Ac1 K1 Se1 Te1 [R3m], neutral antisite Se on the Te sublattice, relative to the pure elements, supercell of 28 atoms; SCAN (remark: doubtful: it includes the strain energy of another functional's geometry); E_form -0.69 eV
ZrCo2Ni4 [I4/mmm]; DFT (PBEsol); heat of formation -0.22 eV atom⁻¹
RbHS [P21/m]; hybrid DFT (HSE06); cell parameter a 4.639 Å; b-axis length 5.157 Å; c lattice constant 6.959 Å; density 2.409 g cm⁻³; ⟨d_NN⟩ 1.927 Å; angle β between the conventional lattice vectors a and c 101.0 degrees
Ba2 N3 Nb1(0 0 1) surface [C2/c], t_film = 19.7 Å; HSE12s; ionization potential (IP) 4.20 eV
Co3 Ni2 Rh1(112̄0) surface [P3m1], t_film = 5.1 Å; DFT (PBEsol); electronic DOS in a window of about ±0.2 eV centered on the Fermi energy 1.450 states/eV per atom; near-E_F spin polarization -66.10 %; maximum local spin moment 1.990 μ_B
SrRh2SiGe [I4mm], As substituting for Ge, 1 in 5; DFT (PBEsol); electronic DOS in a window of about ±0.4 eV centered on the Fermi energy 0.370 states/eV per atom
dicalcium silicate (Ca₂SiO₄) [C2/c], (0 1 0) face, t_film = 11.0 Å; rigid-ion Morse (force field); surface energy σ 0.85 J/m2
Co2 Fe2 Ni1(1 0 0) surface [I4mm], t_film = 4.9 Å; DFT (r2SCAN); WF 4.33 eV
Ge3 Ni1 Y2 [P6/mmm]; DFT (r2SCAN); electronic DOS in a window of about ±0.4 eV centered on the Fermi energy 0.353 states/eV per atom
Ga2 Ge1 Mg1 O6(1 1 0) surface [C2/c], t_film = 12.9 Å; hybrid DFT (HSE06); ⟨d_NN⟩ 1.792 Å; separation of the film's two opposite outermost atomic planes 12.55 Å; separation of the closest pair of atoms 1.679 Å
VCrPd6 [P4/mmm]; DFT (PBEsol); electronic DOS in a window of about ±0.4 eV centered on the Fermi energy 1.025 states/eV per atom; near-E_F spin polarization 54.17 %; maximum local spin moment 3.114 μ_B
Cd1 Sb2 [P3̄m1]; hybrid DFT (HSE06) (remark: doubtful); average band velocity magnitude at E_F 9.342 10⁵ m/s
Mg1 Se4 Si1 Tl2 [I4̄2m]; MVS; average electron effective mass 0.31 m_e
Cl1 F6 Na3 Sn2 [R3̄c]; hybrid DFT (HSE06); calculated largest gap near E_F 4.226 eV; calculated electronic gap between occupied and empty levels 4.226 eV; vs expt.: band gap = 3.88 eV (UV-vis-NIR diffuse reflectance)
Mn1 Pd4 Pt1 [C2/m]; PBEsol+DMFT (remark: not the ground state); maximum PM-phase persistent d-shell moment 4.132 μ_B; largest instantaneous d-shell magnetic moment 4.205 μ_B
Ga2 Po4 Zn1 [I4̄2m]; DFT (LDA) (remark: doubtful: it includes the strain energy of another functional's geometry); heat of formation -0.07 eV atom⁻¹
C7 Ge1 [Cm]; GFN1-xTB (tight binding); average electron effective mass 0.72 m_e
CdI3 [C2]; hybrid DFT (HSE06) (remark: doubtful: it relaxed to a cell whose proportions differ from the given one's by over 8%); calculated largest gap near E_F 3.008 eV; calculated electronic gap between occupied and empty levels 3.008 eV
Co3 Ni1 Pt2 Si3 [P3m1], Bi replacing Si (next to 7 Co and 1 Pt), 1/12 substitution; hybrid DFT (HSE06); electronic DOS in a window of about ±0.4 eV centered on the Fermi energy 0.275 states/eV per atom
Ir1 Ru2 Sc3 [P3̄m1]; PET-OMat-S (machine-learned potential); heat of formation -0.71 eV atom⁻¹
ordered In₀.₅Ga₀.₅Sn [P4/mmm], Zn replacing In, 1/8 substitution; hybrid DFT (HSE06) (remark: doubtful: the cells may differ in a second way, such as a distortion that only some of them made, so their differences needn't come from the stated change); electronic DOS in a window of about ±0.4 eV centered on the Fermi energy 0.433 states/eV per atom
Cu1 Sr2(0 1 0) surface [Pnma], t_film = 6.4 Å; r2SCAN+SOC (remark: doubtful); electronic DOS in a window of about ±0.2 eV centered on the Fermi energy 0.744 states/eV per atom
Mo1 Se4 Ta1, Cl replacing Se (next to 3 Ta) in a sheet, 1/24 substitution; hybrid DFT (HSE06); calculated largest gap near E_F 1.106 eV; calculated electronic gap between occupied and empty levels 0.000 eV
Mo3 Se6 Ta1 Te2 [P6̄m2], W replacing Mo (site 1 of 2), 1/12 substitution; DFT (LDA) (remark: doubtful: the cells may differ in a second way, such as a distortion that only some of them made, so their differences needn't come from the stated change); electronic DOS in a window of about ±0.4 eV centered on the Fermi energy 0.232 states/eV per atom
Mg4 Sr1(1 1 0) surface [I4/m], t_film = 15.2 Å; DFT (r2SCAN); ⟨d_NN⟩ 3.087 Å; separation of the film's two opposite outermost atomic planes 13.69 Å; separation of the closest pair of atoms 2.907 Å
fergusonite cerium niobate(0 1 0) surface, t_film = 16.8 Å; SevenNet-l3i5 (machine-learned potential); surface energy σ 0.94 J/m2
Mg3Pt4Zn [C2/m], Hg substituting for Zn, 1 in 4; DFT (r2SCAN); energy of substitution 1.27 eV
Bi2 Mg1 Sn1(1 1 0) surface [I4̄2d], t_film = 14.2 Å; hybrid DFT (HSE06); electron affinity (EA) 4.07 eV
Hf2 Zr7 [P6̄2m], Ti replacing Hf, 1/6 substitution; optPBE-vdW; energy of substitution 0.05 eV
Ga1 In2 Zr1 [I4/mmm]; WC; electronic DOS in a window of about ±0.2 eV centered on the Fermi energy 0.303 states/eV per atom; average band velocity magnitude at E_F 7.219 10⁵ m/s
Co1 Cr2 [I4/mmm], neutral antisite Cr on the Co sublattice, Co-rich environment, 27 atoms per supercell; MS-PBEl (remark: doubtful: it includes the strain energy of another functional's geometry); E_form 0.83 eV
Mg3Pd [P63/mmc], (11-20) surface, 4.6 Å film; DFT (LDA) (remark: doubtful); WF 3.54 eV